DFT results

Calculations on cubic barium metatitanate (Pm-3m, #221) (+1% isotropic strain within the (001) plane) with DFT-PBE yield a volume of 13 Å³/atom. Measurements on unstrained BaTiO3 (Pm-3m) find a volume of 12.86 Å³/atom (diffraction).
With DFT-PBE, we obtain for lithium hexafluoromanganate(IV) (P-31m, #162) a largest spin moment on one atom of 2.679 μB.
With PBE+U, we obtain for B2GdLuNi8 (P6/mmm, #191) a net magnetic moment of 0.6 μB/atom.
With PBE0@PBE, we obtain for wurtzite CdS (P63mc) a calculated band gap of 2.9 eV. When it is measured, the band gap is 2.42 eV.
With PET-OMat-S (machine-learned potential), we obtain for Cu2S4ZnZr (I-4, #82) a bulk modulus of 74 GPa.
With DFT-PBE, we obtain for Na3FeO4 (Pmn21) (-0.8% biaxial strain in the (001) plane) a largest spin moment on one atom of 2.100 μB.
Calculations on Si5Sn3 (R3m, #160) (+1.6% isotropic strain within the (0001) plane) with GFN1-xTB (tight binding) yield a volume of 26 Å³/atom.
Calculations on GeO6SiSn (P1, #1) (-3% isotropic strain within the (001) plane) with PET-OMat-S (machine-learned potential) yield an energy relative to the unstrained cell of 4.904 meV/atom and a mean in-plane stress, positive in tension of -1.815 GPa.
Calculations on Ge2Ni3Pt5Si6 (Pm, #6) with DFT-r2SCAN (remark: doubtful: it includes the strain energy of another functional's geometry) yield a formation energy of -0.5 eV/atom.
Calculations on Hf3N2Zr (Immm, #71) with DFT-PBEsol (remark: doubtful: it includes the strain energy of another functional's geometry) yield a formation energy of -1.4 eV/atom.
Calculations on GeHf5N8 (I-4, #82) with DFT-PBE (remark: without LO-TO splitting) yield a highest zone-center phonon frequency of 779 cm-1.
Calculations on a sheet of Sc2SeTe2 (+2% uniaxial strain in its plane, at right angles to a shortest lattice vector) with DFT-HSE06 yield an electron affinity of 4.3 eV.